Be2SnPbP4 [I-4] | r²SCAN | density ρ: 4.767 g cm⁻³ | mean nearest-neighbour (NN) spacing: 2.286 angstrom | cell parameter a: 5.450 angstrom | lattice parameter c: 10.97 angstrom | avg. NN distance at the P site (2 neighbors): 2.198 angstrom
HfSi [Cmmm] | GGA-PBEsol | average volume per atom: 17.0 A^3/atom; vs expt.: HfSi (Pnma): volume = 16.97 Å³/atom (diffraction)
titanium(III) oxychloride, 2D sheet | HSEsol (remark: doubtful: this k-mesh is coarse for a metal) | vacuum work function: 5.02 eV
C<sub>2</sub>Cl<sub>4</sub>N<sub>3</sub>P [Cmcm, #63], under an applied pressure of 1 GPa | TASK (remark: doubtful) | CBM effective mass: 5.21 mₑ